DFT results

spinel MnV<sub>2</sub>O<sub>4</sub> was studied in optB86b-vdW, where its bulk modulus B equals 173 GPa. cubic thallium manganese trichloride was studied in PBEsol, where its bulk modulus B equals 40 GPa. Ti2GeC MAX phase (P63/mmc) was studied in PBE+D3, where its bulk modulus B equals 170 GPa. Experimentally, it has a bulk modulus of 211 GPa (MAX phase). zinc-blende BP (F-43m) was studied in r2SCAN, where its bulk modulus B equals 169 GPa. Experiment gives it a bulk modulus of 173 GPa. Within revPBE, Reuss's bound, as under hydrostatic pressure, yttrium chromate(V) (I4<sub>1</sub>/amd, no. 141) is found to have a bulk modulus B of 110 GPa. Measurements on it find a bulk modulus of 136 GPa (zircon, powder, 300 K, high-pressure XRD). pyrite ferrous disulfide was studied in optB88-vdW, where its bulk modulus B equals 153 GPa. When FeS2 (Pa-3) is measured, the bulk modulus is 147.4 GPa (pyrite). CeOs4P12 (Im-3) was studied in B3LYP, where its bulk modulus B equals 171 GPa. Experimentally, CeOs4P12 (Im-3) has a bulk modulus of 150 GPa (filled skutterudite, LaFe4P12 type, x-ray diffraction). Within r2SCAN0, perovskite potassium zinc trifluoride is found to have a bulk modulus B of 88 GPa. Measurements on it find a bulk modulus of 79.97 GPa (perovskite, 295 K, adiabatic, ultrasonic pulse). hcp scandium (P6<sub>3</sub>/mmc, no. 194) was studied in BEEF-vdW, where its bulk modulus B equals 53 GPa. In the lab, it shows a bulk modulus of 56.6 GPa (CRC Handbook value). lithium metagallate (Pna2<sub>1</sub>, no. 33) was studied in LDA, where its bulk modulus B equals 100 GPa. Within rev-vdW-DF2, ZrW2O8 (P213) is found to have a bulk modulus B of 94 GPa. Measurements on it find a bulk modulus of 72.5 GPa (cubic). Within vdW-DF3-opt2, alpha-tungsten monocarbide is found to have a bulk modulus B of 397 GPa. Measurements on it find a bulk modulus of 439 GPa (hexagonal). Pt (Fm-3m) was studied in OFR2, where its bulk modulus B equals 282 GPa. Experimentally, Pt (Fm-3m) has a bulk modulus of 278.3 GPa (300 K). scheelite-type calcium molybdenum oxide was studied in r2SCAN, where its bulk modulus B equals 85 GPa. Experiment gives it a bulk modulus of 81.92 GPa (293 K, adiabatic, Hill average from single-crystal elastic constants). Within PBE0, caesium silver bismuth bromide double perovskite is found to have a bulk modulus B of 21 GPa. In the lab, Cs2AgBiBr6 (Fm-3m) shows a bulk modulus of 27.3 GPa. orthorhombic caesium lead bromide (Pnma, no. 62) was studied in LAK, Reuss's bound, as under hydrostatic pressure (remark: it relaxed far from the starting structure), where its bulk modulus B equals 18 GPa. Experimentally, it has a bulk modulus of 15 GPa (orange 3D perovskite, single crystal, high-pressure single-crystal XRD). Within rev-vdW-DF2, iridium triarsenide (Im-3, no. 204) is found to have a bulk modulus B of 133 GPa. In experiments on it, the bulk modulus is 150 GPa (skutterudite). cubic Laves phase CaAl<sub>2</sub> was studied in RPBE, where its bulk modulus B equals 53 GPa. Measurements on it find a bulk modulus of 47 GPa. inverse spinel diiron nickel tetraoxide (Imma, no. 74) was studied in PBE+D3 (remark: D3 may have made this false), where its bulk modulus B equals 183 GPa. Experiment gives NiFe2O4 (trevorite, Fd-3m) a bulk modulus of 182.3 GPa (adiabatic, ultrasonic). sodium chlorate (P2<sub>1</sub>3, no. 198) was studied in HSE06+D3, where its bulk modulus B equals 32 GPa. When it is measured, the bulk modulus is 25.89 GPa (cubic, 298 K, adiabatic, from single-crystal constants, resonance). zinc tungsten oxide (P2/c, no. 13) was studied in LAK, Reuss's bound, as under hydrostatic pressure, where its bulk modulus B equals 145 GPa. Measurements on it find a bulk modulus of 145 GPa (wolframite). Within rVV10, wurtzite aluminium nitride (P6<sub>3</sub>mc, no. 186) is found to have a bulk modulus B of 190 GPa. Experimentally, it has a bulk modulus of 208 GPa (wurtzite). Within RPA, kosmochlor (NaCrSi<sub>2</sub>O<sub>6</sub>) (on the r2SCAN+U structure) is found to have a bulk modulus B of 135 GPa. As measured, NaCrSi2O6 (C2/c) has a bulk modulus of 134 GPa (with a fitted pressure derivative of 2.0, by high-pressure x-ray diffraction, on a single crystal). alpha-elemental tin was studied in LAK, where its bulk modulus B equals 36 GPa. In the lab, it shows a bulk modulus of 43 GPa (diamond cubic (alpha)). Within vdW-DF2, colquiriite-type lithium strontium hexafluoroaluminate is found to have a bulk modulus B of 60 GPa. rock salt hafnium(IV) carbide was studied in PBEsol, where its bulk modulus B equals 249 GPa. When HfC (Fm-3m) is measured, the bulk modulus is 243 GPa (rock salt, single crystal, from measured single-crystal elastic constants). Within r2SCAN, under hydrostatic pressure, siderite (FeCO3) (R-3c) is found to have a bulk modulus B of 119 GPa. Experimentally, FeCO3 (R-3c) has a bulk modulus of 117 GPa (calcite structure, powder, 300 K, high-pressure XRD). Be4Si2O7(OH)2 (Cmc21) was studied in LAK, where its bulk modulus B equals 83 GPa. Experiment gives it a bulk modulus of 70 GPa (bertrandite, single crystal, isothermal, static compression). Within RPBE, CaCu5-type lanthanum pentanickel is found to have a bulk modulus B of 123 GPa. As measured, LaNi5 (P6/mmm) has a bulk modulus of 137.4 GPa (ultrasound). Within LDA, chalcopyrite zinc tin diphosphide (I-42d, no. 122) is found to have a bulk modulus B of 78 GPa. In the lab, ZnSnP2 (I-42d) shows a bulk modulus of 69.4 GPa (chalcopyrite, 298 K). K2SO4 (Pnma) was studied in r2SCAN, where its bulk modulus B equals 34 GPa. C15 HfV<sub>2</sub> was studied in AM05, where its bulk modulus B equals 154 GPa. In the lab, it shows a bulk modulus of 117 GPa (sound velocity).